Calculated properties

formula, space group, case, method, remark, result, experimental value
NbPbO3, Pm-3m, -, DFT-PBEsol, -, average DOS within approximately ±0.2 eV of the Fermi level 0.398 states/eV per atom; isotropic shear modulus μ (Hill approximation) 33.80 GPa; E_VRH 95.87 GPa; second-order elastic constant C11 347.6 GPa; second-order elastic constant C12 119.5 GPa; second-order elastic constant C44 10.12 GPa, -
Co4YMg, F-43m, -, DFT-HSE06, -, average DOS within approximately ±0.2 eV of the Fermi level 0.383 states/eV per atom; spin polarization near the Fermi level 14.07 %; maximum spin magnetic moment on a single atom 1.910 Bohr magnetons, "ordered moment 1 μB (for Co, spontaneous magnetization per Co atom)"
ZrGaIn2, I4/mmm, -, DFT-r2SCAN, -, average DOS within approximately ±0.2 eV of the Fermi level 0.284 states/eV per atom; mean Fermi velocity ⟨vF⟩ 7.679 10⁵ m/s, -
InTa3, Pm-3n, -, SCAN+rVV10, -, average DOS within approximately ±0.2 eV of the Fermi level 1.354 states/eV per atom; energy per atom referenced to the P4/mmm structure 70.39 meV/atom, -
CdYLa2, P4/mmm, -, DFT-r2SCAN, doubtful, average DOS within approximately ±0.2 eV of the Fermi level 1.318 states/eV per atom, -
ε-Co3N, -, -, PBEsol+SOC, -, average DOS within approximately ±0.2 eV of the Fermi level 1.239 states/eV per atom; maximum spin magnetic moment on a single atom 0.918 Bohr magnetons; maximum absolute m_orb over all atomic sites 0.032 Bohr magnetons, -
CaNaRb2F6, Fm-3m, at 12 GPa, DFT-r2SCAN, "doubtful: a missing or small moment may come from starting with too little spin, or none", average DOS within approximately ±0.2 eV of the Fermi level 1.752 states/eV per atom, -
cubic perovskite MoBaO3, Pm-3m, +2.4% biaxial strain in the (001) plane, DFT-HSE06, -, average DOS within approximately ±0.2 eV of the Fermi level 0.334 states/eV per atom; avg. in-plane stress (+ = tension) 5.564 GPa, -
AlCr2B, P6_3/mmc, "+1.6% uniaxial strain along [11-20], other dimensions held", r2SCAN+rVV10, -, average DOS within approximately ±0.2 eV of the Fermi level 0.789 states/eV per atom; E_strained − E_unstrained 2.735 meV/atom; axial stress under uniaxial loading (tensile positive) 4.958 GPa, -
Mn4GaAl, Cmmm, -2.4% biaxial strain in the (001) plane, vdW-DF-C09, -, average DOS within approximately ±0.2 eV of the Fermi level 0.966 states/eV per atom, -
NiV2, Fmmm, -, PBEsol+SOC, -, average DOS within approximately ±0.2 eV of the Fermi level 1.011 states/eV per atom, -
Ga3CdSc2, P3m1, -, PBEsol+SOC, -, average DOS within approximately ±0.2 eV of the Fermi level 0.446 states/eV per atom, -
Al3TaNi2, Cmmm, on the lattice of Ti2TaAl3, DFT-r2SCAN, -, average DOS within approximately ±0.2 eV of the Fermi level 0.593 states/eV per atom, -
In2Sr4CaBaO2, I4/mmm, +2.25% shear strain between [001] and [100], DFT-PBEsol, -, average DOS within approximately ±0.2 eV of the Fermi level 0.804 states/eV per atom; E_strained − E_unstrained 1.473 meV/atom; shear component of the stress tensor 0.769 GPa, -
HfZrB4, P6/mmm, on the lattice of HfTaB4, DFT-HSE06, -, average DOS within approximately ±0.2 eV of the Fermi level 0.074 states/eV per atom, -
Pt3Ag, Pmmm, -, PBEsol+SOC, -, average DOS within approximately ±0.2 eV of the Fermi level 1.159 states/eV per atom; mean Fermi velocity ⟨vF⟩ 2.910 10⁵ m/s, -
CuAgTi, I4mm, -, DFT-PBEsol, -, average DOS within approximately ±0.2 eV of the Fermi level 0.631 states/eV per atom; mean Fermi velocity ⟨vF⟩ 2.170 10⁵ m/s; spin polarization near the Fermi level -2.58 %; second-order elastic constant C11 155.1 GPa; second-order elastic constant C12 159.6 GPa; second-order elastic constant C13 111.5 GPa, -
GaMoNbSc, P4mm, -0.5% biaxial strain in the (110) plane, r2SCAN-L, -, average DOS within approximately ±0.2 eV of the Fermi level 0.715 states/eV per atom; mean Fermi velocity ⟨vF⟩ 3.084 10⁵ m/s; E_strained − E_unstrained 0.869 meV/atom; avg. in-plane stress (+ = tension) -1.093 GPa, -
ZnPtHfMg, F-43m, -1.5% biaxial strain in the (001) plane, DFT-HSE06, -, average DOS within approximately ±0.2 eV of the Fermi level 0.348 states/eV per atom; mean Fermi velocity ⟨vF⟩ 5.006 10⁵ m/s; E_strained − E_unstrained 2.953 meV/atom; avg. in-plane stress (+ = tension) -1.841 GPa, -
SnLaMg, I4/mmm, -, DFT-r2SCAN, -, average DOS within approximately ±0.2 eV of the Fermi level 0.476 states/eV per atom; isotropic shear modulus μ (Hill approximation) 35.65 GPa; E_VRH 87.49 GPa; second-order elastic constant C11 99.13 GPa; second-order elastic constant C12 46.68 GPa; second-order elastic constant C13 20.25 GPa, -
Zr2VS2Se4, P3m1, -, r2SCAN+D3(BJ)+SOC, -, average DOS within approximately ±0.2 eV of the Fermi level 0.248 states/eV per atom; maximum spin magnetic moment on a single atom 1.483 Bohr magnetons; maximum absolute m_orb over all atomic sites 0.029 Bohr magnetons, -
CoLuPO, P4/nmm, -1.5% biaxial strain in the (001) plane, DFT-r2SCAN, -, average DOS within approximately ±0.2 eV of the Fermi level 0.232 states/eV per atom; spin polarization near the Fermi level 38.75 %; maximum spin magnetic moment on a single atom 0.503 Bohr magnetons; E_strained − E_unstrained 5.303 meV/atom; avg. in-plane stress (+ = tension) -4.162 GPa, -
SrIr2In2, I4/mmm, -, BLYP, -, average DOS within approximately ±0.2 eV of the Fermi level 0.482 states/eV per atom, -
V4C2AsSe, P-6m2, -, BEEF-vdW, -, average DOS within approximately ±0.2 eV of the Fermi level 0.735 states/eV per atom, -
Nb2TaSiC4, P3m1, at 4.5 GPa, DFT-HSE06, -, average DOS within approximately ±0.2 eV of the Fermi level 0.234 states/eV per atom, -
GaLa3O, P4/mmm, -, WC, -, average DOS within approximately ±0.2 eV of the Fermi level 0.990 states/eV per atom, -
hcp Cd, P6_3/mmc, "-2.25% uniaxial strain along [11-20], other dimensions held", DFT-PBEsol, -, "average DOS within approximately ±0.2 eV of the Fermi level 0.272 states/eV per atom; direction-averaged ωp 8.129 eV; bulk resistivity × MFP, directional mean 11.25 10⁻¹⁶ Ω m²; E_strained − E_unstrained 3.640 meV/atom; axial stress under uniaxial loading (tensile positive) -2.570 GPa", -
GaInPdRu, Pmmm, -, DFT (LDA), -, average DOS within approximately ±0.2 eV of the Fermi level 0.403 states/eV per atom; mean Fermi velocity ⟨vF⟩ 5.321 10⁵ m/s, -
NiAs-type ScTe, P6_3/mmc, -, DFT-PBEsol, -, average DOS within approximately ±0.2 eV of the Fermi level 0.796 states/eV per atom, -
delta′-Ti2N, -, -2% biaxial strain in the (100) plane, SOGGA11, -, average DOS within approximately ±0.2 eV of the Fermi level 0.454 states/eV per atom; E_strained − E_unstrained 12.48 meV/atom; avg. in-plane stress (+ = tension) -7.562 GPa, -
MoTi2, Fmmm, on the lattice of V2Mo, optB86b-vdW, -, average DOS within approximately ±0.2 eV of the Fermi level 1.442 states/eV per atom; mean Fermi velocity ⟨vF⟩ 3.117 10⁵ m/s, -
NiBaAs2, Cmcm, -, DFT-PBEsol, -, average DOS within approximately ±0.2 eV of the Fermi level 0.386 states/eV per atom, -